ZnSi₂PN₅ (P2₁) by HSE06 -> calculated bandgap energy 4.54 eV
GeBr2 (P21/m) by r²SCAN+rVV10 -> ΔHf -0.55 eV atom⁻¹
germanium monoarsenide (Pbam), (1 0 0) facet by r2SCAN -> surface formation energy 0.38 J m⁻²
SnPd₂Li (Fm-3m), (1 1 1) facet by r2SCAN -> E_vac − EF 3.16 eV
α-bismuth tetratitanate by r²SCAN+U -> mean atomic volume 12.3 A^3/atom [measured: volume 12.19 Å³/atom (diffraction)]
Ni3MnO6 (P-1) by r²SCANh -> mean atomic volume 9.1 A^3/atom
HfPbGe₂Te₆ (R3), temperature: 300 by Boltzmann equation in PET-MAD, on a structure that the potential relaxed and DFT didn't -> MLIP-BTE ⟨κ_lat⟩ at 300 K 2.20 W m-1 K-1, MLIP-BTE lattice thermal conductivity κL in the best-conducting direction at 300 K 3.00 W m-1 K-1, lowest principal lattice thermal conductivity (LTC) at 300 K from a phonon BTE calculation with a machine learning potential (MLP) 0.61 W m-1 K-1, max-to-min anisotropy ratio of the phonon thermal conductivity at 300 K from BTE calculations with a machine-learned force field 4.95, average isotopically pure lattice thermal conductivity at 300 K (BTE, machine-learning potential) 2.21 W m-1 K-1, average phonon linewidth-to-frequency ratio at 300 K from the Boltzmann transport equation with a machine-learned interatomic potential 1.40 %
half-Heusler RhHfSb by optB86b-vdW -> mean atomic volume 20.4 A^3/atom
Tm3As2S3 (I4/mmm), (001) surface by r²SCAN+rVV10 -> surface formation energy 0.93 J m⁻²
VNaS₂ (C2/m) by r2SCAN (remark: the magnetic order is undecided) -> magnetization M 0.50 μB/atom
ordered Zr₀.₇₅Ti₀.₂₅OS (R3) by r2SCAN -> mean atomic volume 15.0 A^3/atom
germanium(II) selenide (Cmcm) by HSE06, on the structure from rev-vdW-DF2, of the electrons alone, at long wavelengths -> birefringence Δn calculated with HSE06 2.278, n_HSE06 4.821 [measured: GeSe (Pnma): refractive index 4.25 (at 589 nm)]
SnGa₂Be₂O₇ (Cmc2₁) by HSE06 -> mean atomic volume 11.2 A^3/atom
Bi2SbS3 (P-3m1) by vdW-DF-cx -> mean atomic volume 26.3 A^3/atom
GaMnBiO₅ (Pbam) by r²SCAN+U -> ΔHf -1.83 eV atom⁻¹
AlZnBiSe₄ (P4/nnc), (1 0 0) facet by r²SCAN+rVV10 (remark: perhaps lowered by a distortion) -> surface formation energy 0.37 J m⁻²